Simulation summary

* monoclinic HfPuF7 (space group #4): r2SCAN+U dNN(Hf–F) 1.99 Å, dNN(Pu–F) 2.28 Å
* cubic SnPa3K4O12 (space group #229): r2SCAN unscreened free-electron (Drude) plasma energy 1.30 eV, lowest-energy plasmon 0.78 eV, transparency window width above the plasmon energy 0.81 eV, αs (opaque sample) 89 %, luminous transmittance of a 10 nm thick film 96 %, average interband contribution to Im(ε) in the 800–2500 nm range 0.83
* LaPd2In2 (space group P21/m): r2SCAN bulk modulus K 90 GPa
* triclinic CoPO3F·3H2O (space group #2): r2SCAN+U+rVV10 mean Bader effective charge QB of Co 1.49 e, mean Bader effective charge QB of H 0.64 e, mean Bader effective charge QB of P 3.88 e, mean Bader effective charge QB of O -1.39 e, mean Bader effective charge QB of F -0.85 e
* triclinic CoSb2O3I2 (space group #2): r2SCAN+U+rVV10 V/N 23.4 A^3/atom
* orthorhombic Rh4CoCa2B4 (space group #69): r2SCAN (remark: metallic, and in good metals electrons carry most of the heat) Pugh's ratio B/G 1.75, vl 6.54 km/s, S-wave velocity VS 3.72 km/s, mean sound speed 4.14 km/s, Debye temperature (ΘD) 525 K, minimum lattice thermal conductivity 1.4 W/mK
* Na3Tl2InO6 (space group C2/m): r2SCAN electron effective mass m* 0.29 m_e
* Sr2LaPtO6 (space group Fm-3m): r2SCAN heat of formation -2.31 eV/atom
* tetragonal Al2AgIr2FeTi2 (space group #115): r2SCAN dNN(Ti–Fe) 2.60 Å, dNN(Ti–Ir) 2.60 Å, dNN(Fe–Al) 2.62 Å, dNN(Ir–Al) 2.62 Å, dNN(Ag–Al) 2.68 Å
* rhombohedral Ga2Mg2Ca2Sr (space group #166): r2SCAN width of the hyperbolic frequency range 0.00 eV, average interband contribution to Im(ε) in the 800–2500 nm range 21
* 6H-Ir2Ba3LiO9: HSE06 largest unsigned sphere-projected magnetic moment among iridium sites 0.90 μ_B, largest unsigned sphere-projected magnetic moment among oxygen sites 0.30 μ_B
* monoclinic CuY6Se3S2 (space group #12): r2SCAN plasma frequency ωp 2.43 eV, r.m.s. Fermi speed 3.82 ×10⁵ m/s, product of resistivity and mean free path 34.7 ×10⁻¹⁶ Ω m², lowest free-carrier plasma energy 2.35 eV, plasma frequency along the direction where it is highest 2.50 eV, best-axis ρλ 32.6 ×10⁻¹⁶ Ω m²
* orthorhombic Ga11Mg3 (space group #71): r2SCAN smallest gallium–gallium separation d_min 2.55 Å, dNN(Mg–Ga) 2.98 Å
* orthorhombic PtRu5Zr6 (space group #71): r2SCAN plasma frequency ωp 3.79 eV, r.m.s. Fermi speed 3.89 ×10⁵ m/s, product of resistivity and mean free path 14.9 ×10⁻¹⁶ Ω m², lowest free-carrier plasma energy 3.78 eV, plasma frequency along the direction where it is highest 3.81 eV, best-axis ρλ 14.3 ×10⁻¹⁶ Ω m²
* DyMoO4Cl (space group C2/m): r2SCAN shifted to the HSE06 gap (remark: 4f levels left out) threshold energy for direct absorption of 1 per micrometer 4.43 eV, calculated blueshift of the absorption onset from the bandgap 0.63 eV, threshold energy for direct absorption of 10 per micrometer 5.06 eV, direct absorption coefficient at 589 nm 0.00 per μm, η_max of an ideal 0.5 μm thick solar cell (direct transitions only) 0.0 %
* cubic Ni4MnEr (space group #216): r2SCAN V/N 13.3 A^3/atom
* rhombohedral TaCu3Se3S (space group #160): r2SCAN with spin–orbit coupling hole-band spin splitting 0.00 meV, linear-in-k valence-band spin-splitting parameter 0.09 eV Å, energy separation of the spin-split conduction bands 20 meV, coefficient α of the linear-in-k spin splitting in the conduction band 0.30 eV Å
* tetragonal PtIr3Sr2Sb4 (space group #115): r2SCAN number of electrons in occupied 5d states per Ir atom 8.3, barycentre of the filled part of the Ir 5d band referenced to the Fermi energy -2.71 eV, number of electrons in occupied 5d states per Pt atom 9.2, barycentre of the filled part of the Pt 5d band referenced to the Fermi energy -3.55 eV, number of electrons in occupied 5s states per Sb atom 1.6, barycentre of the filled part of the Sb 5s band referenced to the Fermi energy -10.28 eV
* cubic samarium dihydride (space group #225): r2SCAN real part of the relative permittivity at 633 nm 5.3, optical dielectric constant (imaginary part, 633 nm) 1.4
* tetragonal Cu4Hf3 (space group #139): r2SCAN interband contribution to ε2 at 0.5 eV 30, interband contribution to ε2 at 0.75 eV 24, interband contribution to ε2 at 1 eV 20, interband contribution to ε2 at 1.25 eV 21, interband contribution to ε2 at 1.5 eV 24, interband contribution to ε2 at 2 eV 23
* tetragonal Bi2Au2Ag (space group #127): r2SCAN heat of formation 0.08 eV/atom
* monoclinic HfCu2Se3 (space group #12): r2SCAN elastic stiffness C46 1.3 GPa
* rhombohedral InTl2KBr6 (space group #148): r2SCAN+rVV10 dNN(In–Br) 2.68 Å, dNN(K–Br) 3.18 Å, dNN(Tl–Br) 3.34 Å
* Li2NpPuF8 (space group I-4): r2SCAN+U volume magnetization μ0M 0.073 T
* monoclinic Hg3Tl2S4 (space group #15): r2SCAN+rVV10 heat of formation -0.31 eV/atom
* Ca2La4Bi3N2 (space group I4/mmm): r2SCAN+rVV10 Ca 3d partial density of states at the Fermi level per eV per Ca atom 0.051, La 5d partial density of states at the Fermi level per eV per La atom 0.57, La 4f partial density of states at the Fermi level per eV per La atom 0.052, Bi 6s partial density of states at the Fermi level per eV per Bi atom 0.003, Bi 6p partial density of states at the Fermi level per eV per Bi atom 0.13, N 2p partial density of states at the Fermi level per eV per N atom 0.030
* monoclinic ThGaBaN3 (space group #11): r2SCAN V/N 18.9 A^3/atom
* cubic Pt2ZrMg (space group #225): r2SCAN 400–700 nm absorption cross section per volume of a sphere in water in the small-particle limit 26 μm²/μm³, 700–1350 nm absorption cross section per volume of a sphere in water in the small-particle limit 4.7 μm²/μm³
* monoclinic copper divanadate (space group #15): r2SCAN+U largest sphere-integrated spin magnetic moment 0.64 μ_B, energy change from the most favourable altermagnetic order to the most favourable competing order -3.0 meV per magnetic atom [measured: Cu2V2O7 (Fdd2): ordered moment = 0.93 μB (for Cu, neutron diffraction)]
* monoclinic IrLi3K2O6 (space group #12): r2SCAN dNN(Ir–O) 1.91 Å, dNN(Li–O) 1.92 Å, dNN(K–O) 2.63 Å
* monoclinic Cu2CeK2S4 (space group #12): HSE06 calculated minimum direct band gap 1.50 eV, calculated SOC-corrected band gap 1.16 eV, calculated lowest direct bandgap including spin-orbit interaction 1.41 eV
* tetragonal ordered AgI0.5Br0.25Cl0.25 (space group #121): r2SCAN+rVV10 electron DOS mass mde 0.21 m_e, CB effective density of states at room temperature 2.4e+18 cm^-3, energy separation to the next conduction band 1.05 eV, hole effective mass mp* 1.3 m_e, density of states effective mass of holes 4.3 m_e, effective density of states for holes at room temperature 2.3e+20 cm^-3